Calculated properties

| crystal | symmetry | case | measured | theory | remark | result |
|---|---|---|---|---|---|---|
| V₂CuO₆ | P1̄, no. 2 | [001] axis strained uniaxially by +1% | - | PBEsol+DMFT | - | largest persistent d-electron local moment in the paramagnet 0.805 μB; largest instantaneous d-shell magnetic moment 0.934 μB |
| CuPN₂ | I4̄2d, no. 122 | [001] axis strained uniaxially by -0.8% | - | WC | - | conduction-band effective mass 0.40 m0 |
| Au₂AsPS₈ | P4̄, no. 81 | - | - | PBEsol | - | directional harmonic mean hole mass ⟨1/mh*⟩⁻¹ 1.181 m0 |
| Pb₂Cd₂Se₃Te | P3m1, no. 156 | - | - | HSE06 | - | calculated minimum direct band gap 1.450 eV; median optical transition energy 4.732 eV |
| ScKS2O8 | C2/m | on the lattice of ScAgS2O8 | unstrained ScKS2O8 (phase not stated): refractive index = 1.528 (single crystal, at 589 nm, in the basal plane, crystals regarded as uniaxial positive) | PBEsol | - | threshold energy for strong absorption (10 per micrometer) 4.722 eV; optical reflectance for 589 nm light 7.392 %; optical constant n at 589 nm 1.747; extinction coefficient k at 589 nm 0.000; optical constant n at 193 nm 1.938; extinction coefficient k at 193 nm 0.173 |
| C8H8N2O2 | C2/c | - | - | GW (G0W0@PBE) | - | calculated minimum direct band gap 4.297 eV |
| Ga₄In₂AsPSb₄ | Cm, no. 8 | - | - | SCAN+rVV10 | doubtful: it includes the strain energy of another functional's geometry | E_form -0.1 eV atom⁻¹ |
| ScAsO₃ | R3m, no. 160 | - | - | LDA | - | second-order elastic constant C13 61.76 GPa; second-order elastic constant C33 98.88 GPa; second-order elastic constant C44 25.22 GPa; Poisson's ratio (Hill) 0.349; polycrystalline longitudinal elastic wave velocity vl 5.944 km s⁻¹; polycrystalline shear wave velocity 2.865 km s⁻¹ |
| CSe₂ | P4₂/mnm, no. 136 | relaxed from P42/mnm | - | LDA | doubtful: it relaxed to a cell whose proportions differ from the given one's by over 8% | volume per atom 26 Å3/atom |
| NiCo₃Rh₈Mo₄ | Cm, no. 8 | -1% biaxial strain parallel to (010) | - | HSE06 | doubtful | strain energy 3.987 meV atom⁻¹; half-trace of the in-plane stress tensor (compression negative) -4.854 GPa |
| IrMnTi | Imma, no. 74 | - | - | r2SCAN | - | magnetization M 0.0 μB/atom |
| CuFeHf₄P₂ | Pm, no. 6 | [001] axis strained uniaxially by +2% | - | r2SCAN | - | maximum distance from Hf to its first-shell neighbors 3.033 angstrom; average strain perpendicular to the loading direction -0.565 % |
| Al₄CuAg₂ | R3m, no. 160 | - | - | HSE06 | - | E_form -0.1 eV atom⁻¹ |
| GeS₂ | P4₂/nmc, no. 137 | under 1 GPa | - | HSE06+D3 | - | relative volume change -4.632 % |
| Mg₆STe₅ | P3m1, no. 156 | - | - | PBEsol | - | E_form -0.9 eV atom⁻¹ |
| Fe4Pt3Ag2 | C2/m | - | - | PBEsol | - | volume per atom 14 Å3/atom |
| SnBr₂I₂ | C2/c, no. 15 | - | SnBr2I2 (phase not stated): density = 3.631 g/cm³ (288 K) | r2SCAN+D3(BJ) | - | unit cell dimension a 13.38 angstrom; b lattice parameter 6.009 angstrom; unit cell dimension c 11.48 angstrom; ρ 4.271 g/cm³; average nearest-neighbour interatomic distance 2.553 angstrom; β (conventional cell) 116.2 degrees |
| Ga₂ZnBa | Cmcm, no. 63 | - | - | PBEsol | - | frequency of the lowest Γ-point optical mode (negative values denote imaginary frequencies) 58.82 cm^-1 |
| Ni₃Pt₂ | I4/mmm, no. 139 | keeping the Pt₂Ag₃ lattice | - | r2SCAN | - | density of states within about 0.2 eV of the Fermi energy 1.262 states/eV per atom; spin polarization near the Fermi level -72.85 %; maximum site-projected spin moment 1.028 μB |
| Na₄TeO₅ | I4, no. 79 | -0.5% biaxial strain parallel to (110) | unstrained Na4TeO5 (P-1): volume = 11.88 Å³/atom (diffraction) | PET-OMAD-S (machine-learned potential) | - | volume per atom 13 Å3/atom |
| Hf2TiPd4As4 | Pm | - | - | PET-OMAD-S (machine-learned potential) | - | B0 136 GPa |
| Al₅Mo₄Ir | P4/mmm, no. 123 | - | - | r2SCAN+rVV10 | - | E_form -0.2 eV atom⁻¹ |
| Sn₂WS₄Se₂ | P1̄, no. 2 | P1̄ configuration | - | LDA | doubtful: it includes the strain energy of another functional's geometry | energy difference ΔE with respect to the C2/m ordered configuration -61.28 meV atom⁻¹ |
| AgCo₂S₄ | Fd3̄m, no. 227 | under 5 GPa | - | vdW-DF-C09 | - | calculated Eg 0.0 eV |